DFT results

## orthorhombic NiGe in Pnma, +2% biaxial strain in the (001) plane
PBEsol results
atomic volume: 13.3 A^3/atom
lab value: unstrained NiGe (Pnma): volume 13.40 Å³/atom (diffraction)